Si7C in P3m1, -0.8% uniaxial strain along [11-20] by PET-MAD-S 1.6 (machine-learned potential) → atomic volume 18 A^3/atom
ScInN₂ in R-3m, rhombohedral by GGA-PBE (remark: doubtful: it includes the strain energy of another functional's geometry) → formation energy -0.8 eV/atom
Tl₂FeGeTe₄ in I-42m, tetragonal by GGA-PBEsol → atomic volume 29 A^3/atom
Cu₂ZnO₄ in I4₁/a, tetragonal, +1% biaxial strain in the (110) plane by GGA-PBEsol → E(ε) − E(0) 1.085 meV per atom, ⟨σ_∥⟩ (tension positive) 1.673 GPa
NiFe in P-6m2 by GGA-PBEsol → magnetization M 1.6 Bohr magnetons per atom [lab value: Fe0.5Ni0.5 (alloy, Fm-3m): saturation moment per atom 1.56 μB (single crystal, 300 K, disordered, volume magnetization)]
Fe₃Pd in P-6m2, hexagonal by PET-OMat-S (machine-learned potential) → formation energy 0.1 eV/atom
rhombohedral Sb in R-3m, at 1 GPa by LDA (VWN) → theoretical electronic band gap 0.0 eV [lab value: Sb (amorphous) at ambient pressure: band gap 0.1 eV]
TaPtSe₄ in P2/m, monoclinic, at 1 GPa by PBE+D3(BJ) → unit-cell edge length a 5.650 Å, lattice constant b 3.614 Å, c 6.235 Å, density ρ 9.026 g/cm³, avg. NN distance r_NN 2.553 Å
LaHfNO₂ in I2₁2₁2₁, orthorhombic by GGA-PBEsol → atomic volume 14 A^3/atom
InGaN₂ in P3m1, trigonal, -2% uniaxial strain along [11-20] by GGA-PBEsol → average transverse strain 0.541 %
MgZn₃O₄ in Pmm2, orthorhombic, -1.5% biaxial strain in the (001) plane by SCAN → average electron effective mass 0.24 m0
VSnS4, sheet, +2% uniaxial strain in its plane, at right angles to a shortest lattice vector by GGA-PBE → electron work function 5.9 eV
KLaFeTaO₆ in F-43m, cubic by SCAN (remark: doubtful: it includes the strain energy of another functional's geometry) → formation energy -2.7 eV/atom
CrMnTe₂ in Pnnm, orthorhombic, +1.5% biaxial strain in the (001) plane by LDA → largest Te–ligand distance in the first coordination shell 2.699 Å, lattice strain Δd/d_0 of the (001) planes -1.158 %
alpha-cristobalite GeO2 in P41212, +1% uniaxial strain along [110], other dimensions held by GGA-PBEsol → static relative permittivity 6 [lab value: unstrained GeO2 (phase not stated): static permittivity 7.44 (in the basal plane, 298 K, infrared)]
Sc₂Ge₂Se₂S₃ in P3m1, trigonal, +1% biaxial strain in the (0001) plane by rVV10 → lattice strain Δd/d_0 of the (0001) planes -0.707 %
BiSBr (bismuth sulfobromide), atomically thin sheet by PET-OMat-S (machine-learned potential) (remark: without LO-TO splitting) → highest Γ-point phonon frequency 239 cm⁻¹
hexagonal cadmium selenide by GGA-PBE → theoretical direct gap E_g,dir 0.535 eV [lab value: band gap 1.7 eV (300 K)]
YZrSe₂ in R-3m, rhombohedral, at 6 GPa by GGA-PBE → N(E) within ~0.2 eV of E_F 0.508 states/eV per atom, average Fermi velocity 6.914 10⁵ m/s
GeSe (germanium selenide), atomically thin sheet, -1% biaxial strain in its plane by GGA-PBE (remark: without LO-TO splitting) → highest Γ-point phonon frequency 226 cm⁻¹
β-chromium phosphate in Cmcm, orthorhombic, -3% biaxial strain in the (001) plane by r²SCAN (remark: not the ground state) → magnetization M 0.5 Bohr magnetons per atom
Cd₂ZnSSe₂ in I-4m2, tetragonal by SevenNet-l3i5 (machine-learned potential) → atomic volume 27 A^3/atom
Ca₂TiRuO₆ in P4/mmm, tetragonal by SevenNet-0 (machine-learned potential) → formation energy -2.4 eV/atom
Li2ZnOSe in P4/mmm, +2.4% uniaxial strain along [100], other dimensions held by GGA-PBE → lowest Γ-point phonon frequency excluding acoustic modes (imaginary reported as negative) -53.78 cm⁻¹
LiAgSe in P4/nmm, +1% biaxial strain in the (001) plane by GGA-PBEsol → atomic volume 17 A^3/atom
Sc₃YGaN₅ in R3m, rhombohedral by RPBE (remark: doubtful: it includes the strain energy of another functional's geometry) → formation energy -1.3 eV/atom
NaCl-type tin monosulfide by r2SCAN+rVV10 → atomic volume 24 A^3/atom [lab value: volume 24.39 Å³/atom (diffraction)]
HfCrTiN₃ in Imm2, orthorhombic by GGA-PBE → N(E) within ~0.2 eV of E_F 0.350 states/eV per atom, electron spin polarization in an energy window around E_F -21.95 %, largest local spin magnetic moment μ_spin 2.095 μ_B
Ag₂PdPbO₄ in I-4m2, tetragonal by GGA-PBE → N(E) within ~0.2 eV of E_F 0.455 states/eV per atom
Lu₃LaB in Pm-3m, cubic by GGA-PBE → N(E) within ~0.2 eV of E_F 1.195 states/eV per atom
Si5GeN8 in Pm, +3% uniaxial strain along [100] by HSE06@PBE → theoretical direct gap E_g,dir 5.537 eV
CoCu in C2/m, monoclinic by EAM (force field) → atomic volume 11 A^3/atom